DFT results

formula & symmetry & system & experiment & theory & remark & result \\
\hline
ilmenite-type ZnSiO$_3$ & R$\bar{3}$, rhombohedral & Ge at the Si position, 25% Ge substitution & - & DFT-HSE06 & - & calculated largest spacing between adjacent energy levels near the Fermi level 5.533 eV; calculated ε(lowest unoccupied) − ε(highest occupied) 5.533 eV \\
Cs$_2$Rb$_2$OBr$_2$ & I4/mmm, tetragonal & neutral Br-site vacancy, 35-site supercell & - & DFT-HSE06 & - & calculated largest spacing between adjacent energy levels near the Fermi level 1.089 eV; calculated ε(lowest unoccupied) − ε(highest occupied) 0.291 eV; net spin magnetisation per cell 1 μB; highest spin moment of any atom 0.010 μB \\
Na$_2$ScSbSe$_4$ & P2/m, monoclinic & Sn at the Sb position, site fraction 1/4 & - & DFT-PBEsol & - & calculated largest spacing between adjacent energy levels near the Fermi level 0.810 eV; calculated ε(lowest unoccupied) − ε(highest occupied) 0.000 eV \\
rutile SnO2 & P42/mnm & Rh substituting for Sn, 1 in 16 & undoped SnO2 (rutile, P42/mnm): band gap 3.7 eV & DFT-HSE06 & - & calculated largest spacing between adjacent energy levels near the Fermi level 2.013 eV; calculated ε(lowest unoccupied) − ε(highest occupied) 2.013 eV; net spin magnetisation per cell 1 μB; highest spin moment of any atom 0.641 μB \\
La$_2$SiO$_5$ & P2$_1$/c, monoclinic & H at the O position (site 4 of 5), site fraction 1/40 & La2SiO5 (P21/c): optical gap 4.94 eV (undoped, indirect-allowed Tauc plot, diffuse reflectance) & DFT-HSE06 & - & calculated largest spacing between adjacent energy levels near the Fermi level 4.788 eV; calculated ε(lowest unoccupied) − ε(highest occupied) 1.250 eV; net spin magnetisation per cell 1 μB; highest spin moment of any atom 0.079 μB \\
Sr$_2$CoNbO$_6$ & Fm$\bar{3}$m, cubic & neutral O self-interstitial, 40-site supercell & - & r2SCAN+rVV10 & - & calculated largest spacing between adjacent energy levels near the Fermi level 1.433 eV; calculated ε(lowest unoccupied) − ε(highest occupied) 1.433 eV \\
stannite Cu$_2$ZnGeSe$_4$ & I$\bar{4}$2m, tetragonal & Mg at the Zn position, site fraction 1/4 & undoped Cu2ZnGeSe4 (phase not stated): band gap 1.6 eV (direct) & DFT-HSE06 & doubtful & calculated largest spacing between adjacent energy levels near the Fermi level 0.912 eV \\
Ba2WO5 & Pnma & Sc substituting for W, 1 in 4 & undoped Ba2WO5 (Pnma): band gap 3.9 eV (powder, UV-vis diffuse reflectance) & DFT-HSE06 & - & calculated largest spacing between adjacent energy levels near the Fermi level 1.677 eV; calculated ε(lowest unoccupied) − ε(highest occupied) 1.422 eV; net spin magnetisation per cell 3 μB; highest spin moment of any atom 0.955 μB \\
Cu3Mo2O9 & P-1 & - & Cu3Mo2O9 (monoclinic P2_1/m, P21/m): ordered moment 0.74 μB (for Cu, 1.6 K, neutron powder diffraction) & PBE0 & - & calculated largest spacing between adjacent energy levels near the Fermi level 3.967 eV; calculated ε(lowest unoccupied) − ε(highest occupied) 3.967 eV; highest spin moment of any atom 0.746 μB \\
Li2LaBiSe4 & P2/m & - & - & DFT-HSE06 & - & calculated largest spacing between adjacent energy levels near the Fermi level 1.975 eV; calculated ε(lowest unoccupied) − ε(highest occupied) 1.975 eV \\
ScSeCl & - & neutral Sc-site vacancy in a sheet, 36-site supercell & - & DFT-HSE06 & - & calculated largest spacing between adjacent energy levels near the Fermi level 1.242 eV; calculated ε(lowest unoccupied) − ε(highest occupied) 0.959 eV; net spin magnetisation per cell 1 μB; highest spin moment of any atom 0.552 μB \\
wurtz-stannite Ag$_2$CdGeS$_4$ & - & Mo at the Ag position, site fraction 1/8 & undoped Ag2CdGeS4 (orthorhombic, Pna2_1, Pna21): band gap 2.32 eV & GW (G0W0 from HSE06) & - & calculated largest spacing between adjacent energy levels near the Fermi level 1.076 eV; calculated ε(lowest unoccupied) − ε(highest occupied) 1.076 eV \\
α-Ga$_2$O$_3$ & R$\bar{3}$c, rhombohedral & Li at the Ga position, site fraction 1/16 & undoped Ga2O3 (α, corundum, R-3c): band gap 5.1 eV & DFT-HSE06 & - & calculated largest spacing between adjacent energy levels near the Fermi level 3.232 eV; calculated ε(lowest unoccupied) − ε(highest occupied) 0.676 eV; net spin magnetisation per cell 2 μB; highest spin moment of any atom 0.519 μB \\
Ba$_2$In$_2$O$_5$ & C2/m, monoclinic & K at the Ba position, 25% K substitution & Ba2In2O5 (Ima2): optical gap 2.94 eV (at an unstated temperature, by diffuse reflectance spectroscopy, on a polycrystal) & DFT-HSE06 & - & calculated largest spacing between adjacent energy levels near the Fermi level 2.409 eV; calculated ε(lowest unoccupied) − ε(highest occupied) 2.409 eV; net spin magnetisation per cell 1 μB; highest spin moment of any atom 0.552 μB \\
BaNiSe$_2$O$_8$ & R$\bar{3}$, rhombohedral & P at the O position (3-fold site), site fraction 1/32 & - & DFT-HSE06 & doubtful: the cell isn't fully relaxed & calculated largest spacing between adjacent energy levels near the Fermi level 2.368 eV; calculated ε(lowest unoccupied) − ε(highest occupied) 2.368 eV; net spin magnetisation per cell 7 μB; highest spin moment of any atom 1.774 μB \\
Cd$_3$Zn$_5$Te$_8$ & Pmm2, orthorhombic & I at the Te position (site 5 of 6), site fraction 1/16 & - & DFT (LDA) & - & calculated largest spacing between adjacent energy levels near the Fermi level 0.756 eV; calculated ε(lowest unoccupied) − ε(highest occupied) 0.000 eV \\
wurtzite CdSe & P6$_3$mc, hexagonal & Zn at the Cd position, site fraction 1/18 & undoped CdSe (P63mc): band gap 1.7 eV (bulk) & HISS & - & calculated largest spacing between adjacent energy levels near the Fermi level 1.997 eV; calculated ε(lowest unoccupied) − ε(highest occupied) 1.997 eV \\
triclinic hilgardite (Ca$_2$H$_2$B$_5$O$_{10}$Cl) & P1, triclinic & neutral H-site vacancy (site 1 of 2), 40-site supercell & - & PBEsol+D3(BJ) & - & calculated largest spacing between adjacent energy levels near the Fermi level 4.698 eV; calculated ε(lowest unoccupied) − ε(highest occupied) 0.420 eV \\
Li$_2$O & Pnma, orthorhombic & P at the O position, 12.5% P substitution & undoped Li2O (Fm-3m): band gap 8.0 eV (single crystal) & DFT-HSE06 & - & calculated largest spacing between adjacent energy levels near the Fermi level 1.913 eV; calculated ε(lowest unoccupied) − ε(highest occupied) 0.717 eV; net spin magnetisation per cell 1 μB; highest spin moment of any atom 0.326 μB \\
Ca$_3$Lu$_4$O$_9$ & R3, rhombohedral & - & - & PBE0 & - & calculated largest spacing between adjacent energy levels near the Fermi level 6.088 eV; calculated ε(lowest unoccupied) − ε(highest occupied) 6.088 eV \\
AgZnGaS$_3$ & Cm, monoclinic & Cu at the Ag position, site fraction 1/6 & - & DD-PBE0 & - & calculated largest spacing between adjacent energy levels near the Fermi level 1.931 eV; calculated ε(lowest unoccupied) − ε(highest occupied) 1.931 eV \\
trirutile ZnTa$_2$O$_6$ & - & - & ZnTa2O6 (Pbcn): band gap 4.36 eV & HISS & - & calculated largest spacing between adjacent energy levels near the Fermi level 5.285 eV; calculated ε(lowest unoccupied) − ε(highest occupied) 5.285 eV \\
Ga$_4$BAs$_3$Sb$_2$ & Cm, monoclinic & neutral antisite Sb on the As sublattice (site 1 of 3), 30-site supercell & - & revM11 & - & calculated largest spacing between adjacent energy levels near the Fermi level 4.909 eV; calculated ε(lowest unoccupied) − ε(highest occupied) 4.909 eV \\
CsPbBr3 & Cmcm & Cl substituting for Br (4-fold site), 1 in 18 & - & DFT-r2SCAN & - & calculated largest spacing between adjacent energy levels near the Fermi level 3.200 eV; calculated ε(lowest unoccupied) − ε(highest occupied) 3.200 eV \\
Cu3PS4 & Pmn21 & I substituting for S (site 2 of 3), 1 in 16 & - & TASK & doubtful & calculated largest spacing between adjacent energy levels near the Fermi level 0.496 eV \\
Tl$_2$PbZrS$_4$ & C2/c, monoclinic & Br at the S position (1-fold site), 12.5% Br substitution & - & DFT-HSE06 & - & calculated largest spacing between adjacent energy levels near the Fermi level 1.647 eV; calculated ε(lowest unoccupied) − ε(highest occupied) 0.000 eV \\
Al$_3$P$_2$Sb & I$\bar{4}$m2, tetragonal & - & - & DD-RSH-CAM & - & calculated largest spacing between adjacent energy levels near the Fermi level 1.710 eV; calculated ε(lowest unoccupied) − ε(highest occupied) 1.710 eV \\
CdZnSiGeAs$_4$ & I$\bar{4}$, tetragonal & - & - & DFT-HSE06 & - & calculated largest spacing between adjacent energy levels near the Fermi level 1.342 eV; calculated ε(lowest unoccupied) − ε(highest occupied) 1.342 eV \\
CuCoNiO$_4$ & Imma, orthorhombic & - & - & DFT-HSE06 & doubtful: a missing or small moment may come from starting with too little spin, or none & calculated largest spacing between adjacent energy levels near the Fermi level 0.707 eV; calculated ε(lowest unoccupied) − ε(highest occupied) 0.707 eV \\
HgZn$_5$S$_3$Se$_3$ & Pmm2, orthorhombic & neutral Se-site vacancy (site 2 of 3), 24-site supercell & - & optB88-vdW & - & calculated largest spacing between adjacent energy levels near the Fermi level 0.874 eV; calculated ε(lowest unoccupied) − ε(highest occupied) 0.874 eV \\
RbNaZnS$_2$ & C2/c, monoclinic & Cu at the Zn position, site fraction 1/6 & - & DFT-HSE06 & - & calculated largest spacing between adjacent energy levels near the Fermi level 1.578 eV; calculated ε(lowest unoccupied) − ε(highest occupied) 1.566 eV; net spin magnetisation per cell 1 μB; highest spin moment of any atom 0.521 μB \\
InCuHfSe$_3$ & Cmcm, orthorhombic & Cd at the In position, site fraction 1/6 & - & DFT-HSE06 & - & calculated largest spacing between adjacent energy levels near the Fermi level 0.518 eV; calculated ε(lowest unoccupied) − ε(highest occupied) 0.000 eV \\